Relaxed structures from a DFT study of interstitial Ni in AlSb (F-43m)

They can include metastable forms and reference structures, such as a clean host or a free molecule. Learned potentials proposed many of the starting structures, and made any amorphous part.

A periodic cell (Al27NiSb27, charge -1, atomic moments summing to 0.2 μB), relaxed in r2SCAN+rVV10:
55
Lattice="9.2372 0 -9.2372 0 9.2372 -9.2372 9.2372 9.2372 0" pbc="T T T"
Sb 13.875 13.858 -16.966
Sb 10.794 10.782 -16.93
Sb 16.943 16.917 -16.938
Al 9.264 12.321 -15.387
Al 15.364 12.349 -15.365
Al 15.4 18.447 -15.395
Al 12.393 15.317 -15.346
Sb 7.708 10.768 -13.867
Sb 13.856 10.779 -13.853
Sb 16.976 13.851 -13.878
Sb 10.775 7.716 -13.844
Sb 10.718 13.907 -13.801
Sb 13.824 16.994 -13.821
Ni 13.245 14.442 -13.244
Al 12.363 12.348 -12.356
Al 15.346 15.306 -12.398
Al 12.315 6.162 -12.312
Al 9.224 9.234 -12.286
Al 6.162 12.303 -12.327
Sb 10.771 4.628 -10.766
Sb 7.645 7.647 -10.828
Sb 13.842 7.717 -10.769
Sb 4.625 10.777 -10.768
Sb 10.788 10.805 -10.79
Sb 16.934 10.782 -10.796
Sb 7.686 13.85 -10.77
Sb 10.762 16.943 -10.761
Sb 13.809 13.903 -10.712
Al 15.393 12.318 -9.259
Al 9.228 0.01 -9.228
Al 3.053 6.185 -9.184
Al 9.233 6.19 -9.234
Al 6.183 9.228 -9.249
Al 12.285 9.239 -9.223
Al 9.236 12.299 -9.233
Sb 7.71 4.614 -7.707
Sb 4.632 7.72 -7.69
Sb 7.69 10.787 -7.689
Sb 13.871 10.764 -7.706
Sb 10.776 13.847 -7.686
Sb 10.819 7.656 -7.648
Al 3.096 3.063 -6.16
Al 0.028 6.153 -6.154
Al 6.166 6.153 -6.164
Al 9.248 9.232 -6.179
Al 3.093 9.235 -6.145
Sb 4.62 4.623 -4.618
Sb 7.69 7.72 -4.629
Sb 10.774 10.777 -4.622
Al 3.059 0.026 -3.055
Al 0.015 3.083 -3.089
Al 6.144 9.233 -3.089
Al 9.182 6.187 -3.049
Al 3.091 3.083 -0.006
Al 6.153 6.157 -0.021

A periodic cell (Al27NiSb27, charge -2), relaxed in HSE06:
55
Lattice="9.2372 0 -9.2372 0 9.2372 -9.2372 9.2372 9.2372 0" pbc="T T T"
Sb 13.936 13.819 -17.056
Sb 16.954 16.92 -16.951
Sb 10.806 10.785 -16.934
Al 9.269 12.328 -15.388
Al 12.463 15.26 -15.379
Al 15.408 18.455 -15.404
Al 14.554 13.134 -14.561
Sb 17.061 13.783 -13.961
Sb 10.781 7.686 -13.871
Sb 7.726 10.758 -13.863
Sb 13.852 10.67 -13.843
Sb 10.717 13.908 -13.799
Sb 13.839 16.998 -13.833
Ni 13.222 14.435 -13.223
Al 15.384 15.232 -12.481
Al 12.388 12.312 -12.38
Al 9.24 9.2 -12.282
Al 6.174 12.295 -12.313
Sb 7.631 7.618 -10.857
Sb 10.781 4.607 -10.783
Sb 13.869 7.687 -10.784
Sb 4.668 10.738 -10.752
Sb 10.796 10.79 -10.797
Sb 16.941 10.782 -10.805
Sb 7.736 13.815 -10.767
Sb 10.787 16.943 -10.78
Sb 13.81 13.902 -10.71
Al 9.254 6.204 -9.26
Al 3.114 12.302 -9.268
Al 15.396 12.323 -9.264
Al 6.198 15.377 -9.291
Al 3.071 6.181 -9.181
Al 12.285 9.205 -9.242
Al 6.327 9.271 -9.202
Al 9.193 12.174 -9.189
Sb 7.723 4.622 -7.719
Sb 4.67 7.734 -7.727
Sb 13.868 10.755 -7.724
Sb 10.774 13.814 -7.736
Sb 10.844 7.631 -7.641
Sb 7.559 10.928 -7.549
Al 9.205 9.273 -6.316
Al 6.173 6.164 -6.171
Al 3.099 9.204 -6.172
Al 12.319 12.294 -6.173
Al 9.29 15.37 -6.199
Sb 7.729 7.729 -4.664
Sb 10.765 10.734 -4.662
Sb 4.639 4.599 -4.637
Al 3.085 0.043 -3.076
Al 3.092 6.139 -3.094
Al 9.182 6.185 -3.061
Al 6.178 9.199 -3.095
Al 9.276 12.295 -3.116
Al 0.01 0.012 -0.005

A periodic cell (Al27NiSb27, charge +4), relaxed in HSE06 with forces of up to 0.11 eV/Å left:
55
Lattice="9.2372 0 -9.2372 0 9.2372 -9.2372 9.2372 9.2372 0" pbc="T T T"
Al 9.212 9.285 -18.392
Sb 10.794 10.773 -16.922
Sb 13.837 13.85 -16.948
Sb 16.912 16.893 -16.933
Al 9.239 6.184 -15.38
Al 12.293 9.222 -15.385
Al 6.203 9.281 -15.393
Al 15.345 12.34 -15.386
Sb 13.84 10.746 -13.868
Sb 10.713 13.819 -13.879
Sb 16.887 13.862 -13.859
Sb 13.76 16.875 -13.95
Sb 10.765 7.684 -13.844
Sb 7.683 10.769 -13.814
Al 12.22 12.246 -12.386
Al 9.235 3.098 -12.29
Al 12.304 6.165 -12.319
Al 9.227 9.222 -12.32
Al 15.355 9.232 -12.313
Al 6.17 6.202 -12.227
Al 3.113 9.287 -12.231
Ni 12.958 16.046 -11.686
Sb 10.677 16.884 -10.85
Sb 10.769 4.62 -10.782
Sb 13.83 7.686 -10.784
Sb 10.735 10.745 -10.764
Sb 16.916 10.755 -10.804
Sb 7.657 13.85 -10.764
Sb 13.777 13.75 -10.841
Sb 7.691 7.721 -10.727
Sb 4.639 10.8 -10.73
Al 9.228 6.151 -9.253
Al 12.301 9.23 -9.259
Al 9.225 12.344 -9.258
Al 6.204 3.069 -9.166
Al 12.287 3.102 -9.243
Al 3.137 6.217 -9.209
Al 15.356 6.175 -9.249
Al 6.18 9.291 -9.197
Sb 7.693 4.636 -7.684
Sb 4.643 7.723 -7.682
Sb 10.732 7.709 -7.727
Sb 13.813 10.75 -7.7
Sb 7.709 10.824 -7.659
Sb 10.766 13.862 -7.726
Al 9.187 3.044 -6.184
Al 3.096 3.104 -6.153
Al 12.199 6.101 -6.238
Al 6.133 6.157 -6.153
Al 9.214 9.24 -6.161
Sb 4.603 4.621 -4.611
Sb 7.65 7.711 -4.638
Sb 10.764 10.752 -4.635
Al 9.131 6.113 -3.155
Al 6.134 3.102 -3.084

A periodic cell (Al27NiSb27, charge +4, net moment 2 μB), relaxed in HSE06:
55
Lattice="9.2372 0 -9.2372 0 9.2372 -9.2372 9.2372 9.2372 0" pbc="T T T"
Sb 13.837 13.844 -16.952
Sb 10.786 10.786 -16.91
Sb 16.912 16.904 -16.938
Al 9.232 6.184 -15.384
Al 12.291 9.231 -15.386
Al 15.345 12.321 -15.408
Sb 13.827 16.924 -13.963
Sb 13.837 10.751 -13.863
Sb 16.917 13.815 -13.891
Sb 10.763 7.681 -13.847
Sb 7.7 10.784 -13.824
Sb 10.754 13.854 -13.849
Al 12.255 12.278 -12.352
Al 9.23 3.096 -12.29
Al 6.218 6.14 -12.313
Al 12.299 6.165 -12.318
Al 9.226 9.23 -12.321
Al 15.357 9.237 -12.316
Ni 13.016 16.096 -11.623
Sb 10.765 4.614 -10.779
Sb 7.681 7.692 -10.762
Sb 13.829 7.684 -10.783
Sb 10.742 10.75 -10.768
Sb 4.605 10.771 -10.768
Sb 16.912 10.759 -10.798
Sb 13.837 13.743 -10.774
Sb 7.658 13.843 -10.769
Sb 10.663 16.929 -10.787
Al 15.36 6.173 -9.251
Al 12.296 9.235 -9.256
Al 9.204 12.324 -9.26
Al 9.193 0.076 -9.152
Al 6.219 3.053 -9.152
Al 12.291 3.095 -9.246
Al 3.045 6.155 -9.159
Al 9.225 6.158 -9.249
Al 6.144 9.256 -9.23
Sb 7.701 4.633 -7.672
Sb 4.608 7.693 -7.693
Sb 10.738 7.701 -7.719
Sb 7.673 10.777 -7.697
Sb 13.816 10.754 -7.702
Sb 10.732 13.816 -7.696
Al 6.217 0.075 -6.177
Al 3.091 3.099 -6.151
Al 9.218 3.083 -6.154
Al 12.245 6.134 -6.219
Al 6.128 6.162 -6.152
Al 9.198 9.236 -6.176
Sb 10.727 10.777 -4.663
Sb 4.6 4.614 -4.61
Sb 7.655 7.702 -4.631
Al 3.032 0.085 -3.077
Al 6.131 3.095 -3.083
Al 9.156 6.141 -3.119

A periodic cell (Al27NiSb27, charge +3, net moment 1 μB), relaxed in HSE06:
55
Lattice="9.2372 0 -9.2372 0 9.2372 -9.2372 9.2372 9.2372 0" pbc="T T T"
Sb 10.784 10.774 -16.919
Sb 13.837 13.846 -16.948
Sb 16.913 16.911 -16.936
Al 9.224 6.184 -15.387
Al 12.297 9.229 -15.387
Al 15.36 12.33 -15.402
Sb 13.843 10.754 -13.867
Sb 10.75 13.842 -13.861
Sb 16.908 13.835 -13.866
Sb 13.816 16.919 -13.935
Sb 10.762 7.681 -13.848
Sb 7.692 10.774 -13.826
Al 12.258 12.279 -12.352
Al 9.219 3.102 -12.308
Al 6.178 6.168 -12.307
Al 12.298 6.16 -12.315
Al 9.224 9.229 -12.314
Al 15.363 9.239 -12.315
Ni 12.963 16.046 -11.663
Sb 10.759 4.611 -10.778
Sb 7.681 7.691 -10.76
Sb 13.83 7.686 -10.783
Sb 4.61 10.775 -10.762
Sb 10.743 10.754 -10.768
Sb 16.917 10.76 -10.792
Sb 13.84 13.728 -10.768
Sb 7.663 13.846 -10.773
Sb 10.681 16.917 -10.794
Al 9.209 12.331 -9.251
Al 9.2 0.066 -9.181
Al 6.207 3.06 -9.168
Al 12.294 3.096 -9.243
Al 3.067 6.169 -9.195
Al 9.225 6.161 -9.244
Al 15.362 6.173 -9.248
Al 12.297 9.238 -9.249
Al 6.148 9.258 -9.226
Sb 7.7 4.626 -7.674
Sb 4.614 7.691 -7.692
Sb 10.742 7.7 -7.713
Sb 7.681 10.779 -7.692
Sb 13.819 10.76 -7.696
Sb 10.745 13.834 -7.701
Al 6.195 0.068 -6.177
Al 3.068 3.102 -6.154
Al 9.217 3.072 -6.157
Al 12.251 6.136 -6.21
Al 9.209 9.245 -6.165
Al 6.132 6.162 -6.149
Sb 4.598 4.61 -4.614
Sb 7.662 7.7 -4.63
Sb 10.737 10.778 -4.637
Al 3.05 0.091 -3.083
Al 6.131 3.095 -3.079
Al 9.166 6.137 -3.121

A periodic cell (Al27NiSb27, charge +2, net moment 2 μB), relaxed in DD-RSH-CAM:
55
Lattice="9.2372 0 -9.2372 0 9.2372 -9.2372 9.2372 9.2372 0" pbc="T T T"
Sb 10.807 10.749 -16.975
Sb 16.974 16.913 -16.973
Sb 13.86 13.866 -16.94
Al 15.398 12.337 -15.396
Sb 10.792 7.692 -13.866
Sb 7.711 10.782 -13.86
Sb 13.858 10.78 -13.856
Sb 10.701 13.828 -13.895
Sb 16.941 13.866 -13.857
Sb 13.898 17.033 -13.89
Ni 13.097 14.622 -13.109
Al 6.233 6.218 -12.293
Al 9.259 9.244 -12.344
Al 12.287 12.263 -12.285
Sb 10.793 4.62 -10.792
Sb 13.867 7.692 -10.792
Sb 4.641 10.797 -10.779
Sb 16.974 10.751 -10.807
Sb 7.703 13.855 -10.783
Sb 10.818 16.916 -10.814
Sb 7.73 7.737 -10.75
Sb 10.753 10.761 -10.75
Sb 13.895 13.834 -10.703
Al 9.261 6.156 -9.257
Al 12.346 9.243 -9.257
Al 9.271 18.461 -9.273
Al 6.244 3.026 -9.227
Al 3.087 6.186 -9.213
Al 6.162 9.27 -9.231
Al 9.235 12.343 -9.23
Sb 7.708 4.636 -7.707
Sb 4.639 7.712 -7.694
Sb 10.756 7.735 -7.725
Sb 7.693 10.797 -7.69
Sb 13.862 10.783 -7.71
Sb 10.788 13.855 -7.699
Al 6.246 0.04 -6.245
Al 9.227 3.023 -6.245
Al 3.097 3.1 -6.164
Al 0.017 6.167 -6.162
Al 6.165 6.176 -6.16
Al 12.298 6.216 -6.228
Al 3.089 9.245 -6.16
Al 9.236 9.27 -6.159
Sb 4.633 4.625 -4.63
Sb 7.7 7.713 -4.635
Sb 10.784 10.796 -4.636
Al 3.084 0.058 -3.079
Al 0.016 3.099 -3.091
Al 6.168 3.101 -3.093
Al 3.092 6.167 -3.092
Al 9.218 6.185 -3.084
Al 6.161 9.244 -3.089
Al 3.091 3.099 -0.014
Al 6.163 6.167 -0.017

A periodic cell (Al27NiSb27, charge +1, net moment 1 μB), relaxed in DD-RSH-CAM:
55
Lattice="9.2372 0 -9.2372 0 9.2372 -9.2372 9.2372 9.2372 0" pbc="T T T"
Sb 10.806 10.755 -16.976
Sb 16.975 16.923 -16.974
Sb 13.859 13.875 -16.939
Al 15.398 12.333 -15.396
Sb 10.793 7.699 -13.867
Sb 7.711 10.786 -13.862
Sb 13.86 10.791 -13.859
Sb 10.698 13.839 -13.901
Sb 16.941 13.875 -13.858
Sb 13.894 17.031 -13.888
Ni 13.104 14.614 -13.112
Al 6.234 6.21 -12.283
Al 9.261 9.238 -12.341
Al 12.29 12.266 -12.288
Sb 10.792 4.624 -10.791
Sb 13.867 7.698 -10.792
Sb 4.643 10.803 -10.781
Sb 10.76 10.774 -10.758
Sb 16.975 10.756 -10.807
Sb 7.703 13.863 -10.782
Sb 10.82 16.922 -10.816
Sb 7.735 7.746 -10.749
Sb 13.902 13.844 -10.7
Al 9.259 6.148 -9.255
Al 12.344 9.237 -9.258
Al 9.273 18.452 -9.274
Al 6.244 3.014 -9.224
Al 3.085 6.181 -9.21
Al 6.163 9.265 -9.23
Al 9.235 12.334 -9.231
Sb 7.708 4.639 -7.708
Sb 4.64 7.72 -7.695
Sb 10.755 7.744 -7.73
Sb 7.694 10.806 -7.69
Sb 13.865 10.785 -7.71
Sb 10.786 13.863 -7.699
Al 6.239 0.026 -6.237
Al 9.223 3.012 -6.245
Al 3.098 3.095 -6.166
Al 0.015 6.161 -6.16
Al 6.165 6.169 -6.161
Al 12.287 6.208 -6.228
Al 3.089 9.239 -6.159
Al 9.235 9.264 -6.16
Sb 4.634 4.631 -4.631
Sb 7.699 7.72 -4.636
Sb 10.785 10.803 -4.639
Al 3.083 0.052 -3.078
Al 0.015 3.092 -3.09
Al 6.169 3.096 -3.093
Al 3.092 6.159 -3.091
Al 9.215 6.18 -3.081
Al 6.159 9.239 -3.088
Al 3.091 3.092 -0.013
Al 6.161 6.161 -0.014

A periodic cell (Al27NiSb27), relaxed in DD-RSH-CAM:
55
Lattice="9.2372 0 -9.2372 0 9.2372 -9.2372 9.2372 9.2372 0" pbc="T T T"
Sb 10.794 10.766 -16.944
Sb 13.86 13.849 -16.935
Sb 16.947 16.91 -16.945
Al 12.324 9.234 -15.383
Al 9.244 12.287 -15.42
Al 12.337 15.37 -15.373
Al 15.423 18.456 -15.422
Sb 10.778 7.701 -13.85
Sb 7.703 10.766 -13.864
Sb 13.86 10.785 -13.857
Sb 16.938 13.852 -13.859
Sb 10.717 13.869 -13.85
Sb 13.848 16.988 -13.849
Ni 13.087 14.626 -13.079
Al 9.239 9.237 -12.306
Al 12.338 12.345 -12.332
Al 15.373 15.369 -12.338
Sb 10.775 4.623 -10.774
Sb 7.681 7.685 -10.794
Sb 13.853 7.699 -10.777
Sb 4.625 10.784 -10.775
Sb 10.792 10.796 -10.79
Sb 16.946 10.767 -10.793
Sb 7.69 13.851 -10.776
Sb 10.778 16.937 -10.775
Sb 13.854 13.871 -10.711
Al 3.066 6.176 -9.206
Al 9.235 6.168 -9.237
Al 6.162 9.23 -9.243
Al 12.308 9.235 -9.238
Al 9.246 12.317 -9.242
Al 15.423 12.287 -9.242
Al 9.238 18.469 -9.237
Sb 7.704 4.614 -7.702
Sb 4.626 7.705 -7.685
Sb 10.792 7.684 -7.683
Sb 7.712 10.768 -7.709
Sb 13.865 10.766 -7.703
Sb 10.779 13.851 -7.687
Al 3.094 3.072 -6.16
Al 6.162 6.147 -6.159
Al 9.245 9.229 -6.159
Al 6.171 12.307 -6.167
Al 0.009 6.148 -6.147
Sb 4.621 4.618 -4.618
Sb 7.689 7.704 -4.622
Sb 10.777 10.785 -4.624
Al 3.067 0.022 -3.066
Al 0.007 3.083 -3.084
Al 6.163 3.071 -3.091
Al 3.079 6.154 -3.078
Al 9.211 6.175 -3.063
Al 6.149 9.234 -3.085
Al 3.085 3.083 -0.006
Al 6.149 6.146 -0.006

A periodic cell (Al27NiSb27, net moment 2 μB), relaxed in DD-RSH-CAM with forces of up to 0.13 eV/Å left:
55
Lattice="9.2372 0 -9.2372 0 9.2372 -9.2372 9.2372 9.2372 0" pbc="T T T"
Sb 10.797 10.757 -16.956
Sb 16.958 16.915 -16.955
Sb 13.852 13.879 -16.946
Al 12.325 9.234 -15.381
Al 15.342 12.368 -15.342
Sb 7.704 10.772 -13.856
Sb 10.697 13.838 -13.868
Sb 16.954 13.874 -13.853
Sb 13.871 17.023 -13.874
Sb 10.779 7.703 -13.85
Sb 13.837 10.789 -13.833
Ni 13.263 14.432 -13.261
Al 6.202 6.161 -12.31
Al 9.236 9.228 -12.312
Al 15.383 9.232 -12.322
Al 12.282 12.254 -12.277
Sb 10.779 4.622 -10.776
Sb 7.689 7.717 -10.758
Sb 13.849 7.704 -10.777
Sb 4.623 10.784 -10.771
Sb 16.957 10.759 -10.796
Sb 7.692 13.855 -10.775
Sb 10.8 16.912 -10.796
Sb 10.729 10.766 -10.729
Sb 13.868 13.838 -10.689
Al 9.259 18.446 -9.26
Al 6.206 3.03 -9.223
Al 3.078 6.16 -9.201
Al 9.242 6.16 -9.244
Al 12.312 9.231 -9.234
Al 6.161 9.261 -9.216
Al 9.21 12.318 -9.205
Sb 7.705 4.625 -7.701
Sb 4.627 7.712 -7.689
Sb 10.75 7.724 -7.693
Sb 7.664 10.819 -7.66
Sb 13.859 10.771 -7.701
Sb 10.779 13.854 -7.688
Al 6.204 0.009 -6.201
Al 9.227 3.029 -6.205
Al 3.087 3.076 -6.155
Al 0.019 6.152 -6.153
Al 6.158 6.158 -6.154
Al 12.305 6.17 -6.206
Al 9.217 9.264 -6.156
Sb 4.621 4.621 -4.618
Sb 7.693 7.711 -4.622
Sb 10.777 10.784 -4.619
Al 3.08 0.025 -3.076
Al 0.008 3.086 -3.088
Al 6.159 3.078 -3.082
Al 3.08 6.157 -3.079
Al 9.206 6.16 -3.075
Al 3.09 3.087 -0.003
Al 6.154 6.155 -0.016

A periodic cell (Al27NiSb27, charge -1, net moment 1 μB), relaxed in DD-RSH-CAM with forces of up to 0.22 eV/Å left:
55
Lattice="9.2372 0 -9.2372 0 9.2372 -9.2372 9.2372 9.2372 0" pbc="T T T"
Sb 10.812 10.752 -16.957
Sb 13.893 13.851 -17.043
Sb 16.978 16.904 -16.976
Al 12.369 15.347 -15.457
Al 14.593 13.111 -14.597
Sb 10.79 7.679 -13.873
Sb 7.724 10.755 -13.858
Sb 10.693 13.833 -13.874
Sb 17.051 13.82 -13.916
Sb 13.894 17.031 -13.894
Sb 13.827 10.693 -13.82
Ni 13.158 14.544 -13.155
Al 15.456 15.319 -12.39
Al 9.25 9.196 -12.304
Al 12.305 12.239 -12.299
Al 6.171 12.301 -12.317
Sb 10.785 4.603 -10.787
Sb 7.666 7.687 -10.794
Sb 13.871 7.68 -10.792
Sb 4.664 10.743 -10.766
Sb 16.962 10.749 -10.81
Sb 7.739 13.822 -10.785
Sb 10.817 16.908 -10.81
Sb 10.733 10.759 -10.733
Sb 13.878 13.827 -10.684
Al 9.26 6.181 -9.266
Al 12.306 9.201 -9.251
Al 3.108 12.295 -9.273
Al 9.275 18.45 -9.271
Al 6.221 3.021 -9.224
Al 3.099 6.158 -9.204
Al 6.297 9.305 -9.168
Al 9.164 12.209 -9.159
Sb 7.721 4.629 -7.717
Sb 4.667 7.716 -7.723
Sb 10.778 7.702 -7.678
Sb 13.864 10.752 -7.721
Sb 10.793 13.821 -7.737
Sb 7.532 10.967 -7.521
Al 9.17 9.308 -6.285
Al 6.23 0.008 -6.225
Al 9.229 3.024 -6.214
Al 6.166 6.155 -6.162
Al 3.102 9.2 -6.168
Al 12.324 12.298 -6.169
Al 9.298 15.369 -6.197
Sb 7.727 7.712 -4.66
Sb 10.779 10.738 -4.657
Sb 4.637 4.596 -4.634
Al 3.1 0.03 -3.091
Al 3.094 6.133 -3.095
Al 9.21 6.16 -3.089
Al 6.172 9.195 -3.098
Al 9.279 12.288 -3.109
Al 6.194 6.137 -0.059

A periodic cell (Al27NiSb27, charge +4), relaxed in DD-RSH-CAM:
55
Lattice="9.2372 0 -9.2372 0 9.2372 -9.2372 9.2372 9.2372 0" pbc="T T T"
Sb 10.776 10.776 -16.917
Sb 13.84 13.833 -16.947
Sb 16.917 16.91 -16.932
Al 9.227 6.176 -15.388
Al 12.289 9.238 -15.387
Al 15.35 12.324 -15.396
Sb 13.821 16.913 -13.96
Sb 13.833 10.748 -13.861
Sb 10.733 13.831 -13.869
Sb 16.924 13.82 -13.882
Sb 10.754 7.679 -13.843
Sb 7.681 10.78 -13.818
Al 12.236 12.272 -12.363
Al 9.23 3.089 -12.307
Al 6.252 6.15 -12.329
Al 12.295 6.173 -12.316
Al 9.221 9.242 -12.317
Al 15.356 9.245 -12.31
Ni 12.996 16.065 -11.666
Sb 10.758 4.606 -10.779
Sb 7.681 7.7 -10.75
Sb 13.832 7.673 -10.777
Sb 10.743 10.747 -10.767
Sb 16.918 10.756 -10.801
Sb 7.665 13.84 -10.768
Sb 13.824 13.756 -10.799
Sb 10.687 16.904 -10.794
Sb 4.612 10.785 -10.747
Al 9.189 0.063 -9.173
Al 6.219 3.056 -9.182
Al 12.287 3.099 -9.239
Al 9.227 6.164 -9.25
Al 15.361 6.176 -9.235
Al 12.299 9.248 -9.246
Al 6.151 9.271 -9.217
Al 9.209 12.331 -9.247
Al 3.051 6.157 -9.135
Sb 7.691 4.63 -7.681
Sb 4.616 7.703 -7.679
Sb 10.745 7.694 -7.72
Sb 7.686 10.778 -7.688
Sb 13.822 10.774 -7.708
Sb 10.739 13.823 -7.684
Al 6.206 0.07 -6.188
Al 3.081 3.103 -6.153
Al 9.201 3.067 -6.167
Al 12.233 6.121 -6.217
Al 9.209 9.245 -6.163
Al 6.134 6.167 -6.15
Sb 10.745 10.781 -4.657
Sb 4.598 4.615 -4.61
Sb 7.663 7.699 -4.628
Al 3.049 0.111 -3.08
Al 6.123 3.103 -3.073
Al 9.154 6.128 -3.123

A periodic cell (Al27NiSb27, charge +4, net moment 2 μB), relaxed in DD-RSH-CAM:
55
Lattice="9.2372 0 -9.2372 0 9.2372 -9.2372 9.2372 9.2372 0" pbc="T T T"
Sb 13.84 13.84 -16.951
Sb 10.79 10.798 -16.897
Sb 16.912 16.911 -16.933
Al 9.227 6.181 -15.394
Al 12.288 9.234 -15.382
Al 15.346 12.301 -15.424
Sb 13.857 16.955 -13.978
Sb 10.756 7.676 -13.85
Sb 13.839 10.746 -13.86
Sb 16.938 13.783 -13.921
Sb 7.71 10.802 -13.816
Sb 10.779 13.873 -13.826
Al 6.271 6.102 -12.361
Al 9.225 3.096 -12.304
Al 12.293 6.171 -12.314
Al 9.224 9.234 -12.319
Al 15.362 9.242 -12.309
Al 12.276 12.281 -12.335
Ni 12.969 16.048 -11.677
Sb 10.76 4.607 -10.783
Sb 7.676 7.681 -10.774
Sb 13.83 7.68 -10.78
Sb 10.747 10.748 -10.77
Sb 4.593 10.766 -10.777
Sb 16.916 10.763 -10.791
Sb 7.658 13.843 -10.766
Sb 10.644 16.958 -10.752
Sb 13.874 13.722 -10.742
Al 9.229 6.164 -9.25
Al 12.301 9.242 -9.252
Al 9.189 12.306 -9.261
Al 12.291 3.099 -9.247
Al 15.364 6.178 -9.244
Al 6.122 9.237 -9.249
Al 9.178 0.099 -9.132
Al 6.246 3.042 -9.127
Al 3.013 6.126 -9.122
Sb 7.716 4.644 -7.656
Sb 4.597 7.683 -7.693
Sb 10.747 7.697 -7.718
Sb 7.657 10.748 -7.716
Sb 13.819 10.759 -7.696
Sb 10.706 13.791 -7.682
Al 6.244 0.107 -6.199
Al 3.083 3.103 -6.156
Al 12.265 6.143 -6.216
Al 9.187 9.228 -6.188
Al 9.236 3.104 -6.135
Al 6.126 6.167 -6.143
Sb 10.695 10.797 -4.689
Sb 4.593 4.613 -4.61
Sb 7.658 7.698 -4.623
Al 2.989 0.138 -3.118
Al 6.124 3.102 -3.076
Al 9.162 6.151 -3.1

A periodic cell (Al27NiSb27, charge +3, net moment 1 μB), relaxed in DD-RSH-CAM:
55
Lattice="9.2372 0 -9.2372 0 9.2372 -9.2372 9.2372 9.2372 0" pbc="T T T"
Sb 13.837 13.842 -16.954
Sb 10.783 10.785 -16.908
Sb 16.913 16.916 -16.937
Al 9.222 6.184 -15.388
Al 12.297 9.23 -15.387
Al 15.355 12.321 -15.411
Sb 13.856 16.939 -13.954
Sb 13.841 10.757 -13.866
Sb 16.927 13.806 -13.882
Sb 10.763 7.68 -13.849
Sb 7.704 10.785 -13.829
Sb 10.769 13.866 -13.842
Al 15.436 15.388 -12.363
Al 9.225 3.093 -12.301
Al 12.298 6.16 -12.316
Al 9.224 9.229 -12.315
Al 15.362 9.238 -12.317
Al 12.272 12.287 -12.337
Ni 13.008 16.084 -11.615
Sb 10.762 4.61 -10.777
Sb 7.673 7.681 -10.777
Sb 13.83 7.687 -10.782
Sb 4.593 10.754 -10.78
Sb 10.743 10.756 -10.769
Sb 16.91 10.763 -10.792
Sb 13.856 13.743 -10.752
Sb 7.657 13.842 -10.772
Sb 10.663 16.936 -10.754
Al 12.294 9.238 -9.25
Al 9.2 12.322 -9.254
Al 9.19 0.087 -9.171
Al 6.209 3.058 -9.166
Al 12.295 3.087 -9.248
Al 9.22 6.161 -9.248
Al 15.364 6.174 -9.247
Al 6.14 9.246 -9.235
Al 12.249 15.389 -9.17
Sb 7.704 4.626 -7.671
Sb 4.598 7.683 -7.699
Sb 10.741 7.698 -7.715
Sb 7.67 10.767 -7.703
Sb 13.819 10.763 -7.704
Sb 10.73 13.806 -7.682
Al 6.204 0.088 -6.186
Al 6.129 6.162 -6.154
Al 12.27 6.151 -6.208
Al 9.202 9.24 -6.172
Al 3.076 3.092 -6.148
Al 9.23 3.093 -6.145
Sb 4.6 4.61 -4.613
Sb 7.661 7.698 -4.631
Sb 10.729 10.776 -4.646
Al 6.127 3.087 -3.079
Al 9.167 6.151 -3.101
Al 12.26 9.306 -3.111

A periodic cell (Al27NiSb27, charge +3, net moment 1 μB), relaxed in DD-RSH-CAM:
55
Lattice="9.2372 0 -9.2372 0 9.2372 -9.2372 9.2372 9.2372 0" pbc="T T T"
Sb 13.839 13.852 -16.955
Sb 10.796 10.804 -16.897
Sb 16.916 16.929 -16.934
Al 9.219 6.173 -15.393
Al 12.293 9.225 -15.381
Al 9.238 12.333 -15.374
Sb 13.86 16.948 -13.966
Sb 10.757 7.679 -13.853
Sb 13.837 10.758 -13.858
Sb 16.937 13.781 -13.914
Sb 7.714 10.804 -13.815
Sb 10.776 13.878 -13.836
Al 6.27 6.135 -12.395
Al 9.227 3.084 -12.3
Al 12.295 6.16 -12.316
Al 9.229 9.224 -12.318
Al 15.36 9.234 -12.31
Al 12.265 12.276 -12.345
Ni 13.006 16.076 -11.61
Sb 10.761 4.612 -10.783
Sb 7.679 7.686 -10.777
Sb 13.83 7.687 -10.782
Sb 4.595 10.765 -10.778
Sb 10.752 10.758 -10.774
Sb 16.908 10.774 -10.792
Sb 13.86 13.745 -10.751
Sb 7.657 13.851 -10.772
Sb 10.649 16.947 -10.751
Al 12.301 9.234 -9.253
Al 9.185 12.295 -9.268
Al 12.295 3.091 -9.249
Al 9.229 6.155 -9.25
Al 15.368 6.177 -9.244
Al 6.124 9.223 -9.249
Al 9.184 0.111 -9.144
Al 6.241 3.049 -9.133
Al 2.979 6.137 -9.103
Sb 7.716 4.649 -7.657
Sb 4.596 7.687 -7.693
Sb 10.751 7.701 -7.719
Sb 7.656 10.755 -7.717
Sb 13.819 10.774 -7.705
Sb 10.7 13.78 -7.673
Al 6.23 0.111 -6.192
Al 12.268 6.138 -6.213
Al 9.184 9.216 -6.19
Al 6.104 12.295 -6.19
Al 3.077 3.085 -6.147
Al 6.125 6.155 -6.144
Sb 10.697 10.786 -4.679
Sb 4.592 4.612 -4.612
Sb 7.657 7.701 -4.622
Al 3.01 0.12 -3.124
Al 6.126 3.09 -3.079
Al 9.162 6.138 -3.105
